Computed values

HISS predicts that a 2D form of Sb₂Se₃ has a computed maximum bandgap in the neighbourhood of the Fermi energy of 1.922 eV and a computed E_LUMO − E_HOMO of 1.922 eV.

r²SCAN50 gives CaBi2SnO6 (space group R3) a computed maximum bandgap in the neighbourhood of the Fermi energy of 7.138 eV and a computed E_LUMO − E_HOMO of 7.138 eV.

LDA gives KAgCdSe₂ (space group P-1) a computed maximum bandgap in the neighbourhood of the Fermi energy of 1.400 eV and a computed E_LUMO − E_HOMO of 1.400 eV.

HSE06 gives a P-on-N substitution (P_N) (next to 2 Ga and 2 In) in In₃Ga₂AlN₆ (space group P2) (1 in 12) a computed maximum bandgap in the neighbourhood of the Fermi energy of 1.292 eV and a computed E_LUMO − E_HOMO of 1.292 eV.

r²SCAN+rVV10 gives a Cd-on-vanadium substitution (Cd_V) in scheelite LuVO₄ (1 in 4) a computed maximum bandgap in the neighbourhood of the Fermi energy of 1.546 eV and a computed E_LUMO − E_HOMO of 0.000 eV. As measured, undoped LuVO4 (I41/amd) has a band gap of 3.8 eV (single crystal).

RS-DDH gives In₃Ga₃Al₂P₈ (space group Pmm2) a computed maximum bandgap in the neighbourhood of the Fermi energy of 2.030 eV and a computed E_LUMO − E_HOMO of 2.030 eV.

HSE06 gives Mg₈C₈GeN₁₅ (space group C2/m) (far pair) a computed maximum bandgap in the neighbourhood of the Fermi energy of 1.746 eV, a computed E_LUMO − E_HOMO of 1.106 eV, a net spin magnetisation per cell of 2 Bohr magnetons and a largest atomic spin magnetic moment of 0.302 Bohr magnetons.

HSE06 predicts that a neutral Sb-on-As antisite (site 1 of 3) in Al7P3As3Sb (space group Imm2) (28-atom cell) has a computed maximum bandgap in the neighbourhood of the Fermi energy of 1.481 eV and a computed E_LUMO − E_HOMO of 1.481 eV.

HSE06 gives Rb substituting for Fr in Fr2MoAgBr6 (space group Fm-3m) (1 in 8) a computed maximum bandgap in the neighbourhood of the Fermi energy of 2.126 eV, a computed E_LUMO − E_HOMO of 2.126 eV, a net spin magnetisation per cell of 12 Bohr magnetons and a largest atomic spin magnetic moment of 2.575 Bohr magnetons.

MN12-SX predicts that wolframite-type ScTaO₄ has a computed maximum bandgap in the neighbourhood of the Fermi energy of 6.069 eV and a computed E_LUMO − E_HOMO of 6.069 eV.

HSE06 predicts that an Al-on-Mn substitution (Al_Mn) in Na₂MnSnSe₄ (space group I-4) (1 in 4) (remark: doubtful: it relaxed to a cell whose proportions differ from the given one's by over 8%) has a computed maximum bandgap in the neighbourhood of the Fermi energy of 2.066 eV, a computed E_LUMO − E_HOMO of 0.000 eV, a net spin magnetisation per cell of 4.25 Bohr magnetons and a largest atomic spin magnetic moment of 4.548 Bohr magnetons.

HSE06 gives Te substituting for As in K3BAs2 (space group C2/c) (1 in 8) a computed maximum bandgap in the neighbourhood of the Fermi energy of 0.934 eV, a computed E_LUMO − E_HOMO of 0.934 eV, a net spin magnetisation per cell of 1 Bohr magnetons and a largest atomic spin magnetic moment of 0.237 Bohr magnetons.

DD-r²SCANH gives the neutral O vacancy (V_O) (next to 1 Hf and 2 Sn) in HfSnO₄ (space group I-4m2) (30-atom cell) a computed maximum bandgap in the neighbourhood of the Fermi energy of 3.645 eV and a computed E_LUMO − E_HOMO of 3.645 eV.

HSE06 gives Ga₂Al₄As₃Sb₃ (space group P3m1) a computed maximum bandgap in the neighbourhood of the Fermi energy of 0.607 eV and a computed E_LUMO − E_HOMO of 0.607 eV.

LDA gives Bi substituting for Mn (site 1 of 2) in Cs2Mn3Se4 (space group Ibam) (1 in 12) (remark: not the ground state) a computed maximum bandgap in the neighbourhood of the Fermi energy of 0.235 eV and a computed E_LUMO − E_HOMO of 0.167 eV.

PBE0 predicts that Cd5HgS3Se3 (space group P3m1) has a computed maximum bandgap in the neighbourhood of the Fermi energy of 1.691 eV and a computed E_LUMO − E_HOMO of 1.691 eV.

vdW-DF3-opt1 predicts that a Ta-on-Sr substitution (Ta_Sr) in SrGeO₃ (space group Pm-3m) (1 in 8) has a computed maximum bandgap in the neighbourhood of the Fermi energy of 0.778 eV and a computed E_LUMO − E_HOMO of 0.000 eV. In experiments on undoped SrGeO3 (cubic perovskite, Pm-3m), the band gap is 2.7 eV.

TASK predicts that Pt substituting for Ga in α-Ga2O3 (space group R-3c) (1 in 16) has a computed maximum bandgap in the neighbourhood of the Fermi energy of 2.451 eV and a computed E_LUMO − E_HOMO of 0.000 eV. As measured, undoped Ga2O3 (α, corundum, R-3c) has a band gap of 5.1 eV.

DD-RSH-CAM gives an Au-on-Se substitution (Au_Se) (site 1 of 2) in epsilon-InSe (1 in 16) (remark: doubtful) a computed maximum bandgap in the neighbourhood of the Fermi energy of 0.849 eV, a net spin magnetisation per cell of 0.500 Bohr magnetons and a largest atomic spin magnetic moment of 0.047 Bohr magnetons. When undoped InSe (P-6m2) is measured, the band gap is 1.31 eV (4 K, near-band-edge photoluminescence peak).

LDA gives Cs₃K₂AuAs₂ (space group R-3m) a computed maximum bandgap in the neighbourhood of the Fermi energy of 0.637 eV and a computed E_LUMO − E_HOMO of 0.637 eV.

r²SCAN gives a Cl-on-O substitution (Cl_O) (site 2 of 3) in La₂WO₆ (space group P2₁/c) (8.33% Cl) a computed maximum bandgap in the neighbourhood of the Fermi energy of 3.027 eV and a computed E_LUMO − E_HOMO of 0.599 eV.

LDA gives an In-on-Sn substitution (In_Sn) (next to 6 S) in Sn₅S₆Se₄ (space group Cm) (1 in 10) a computed maximum bandgap in the neighbourhood of the Fermi energy of 0.349 eV and a computed E_LUMO − E_HOMO of 0.000 eV. Measurements on undoped SnS1.2Se0.8 (alloy, P-3m1) find a band gap of 1.71 eV (300 K, piezoreflectance).

HSE06 predicts that the neutral S vacancy (V_S) in Ba₃In₂O₄S₂ (space group I4/mmm) (33-atom cell) has a computed maximum bandgap in the neighbourhood of the Fermi energy of 0.391 eV, a computed E_LUMO − E_HOMO of 0.391 eV, a net spin magnetisation per cell of 0.000 Bohr magnetons and a largest atomic spin magnetic moment of 0.000 Bohr magnetons.

M08-HX gives K₂SiP₂ (space group Ibam) a computed maximum bandgap in the neighbourhood of the Fermi energy of 3.730 eV and a computed E_LUMO − E_HOMO of 3.730 eV.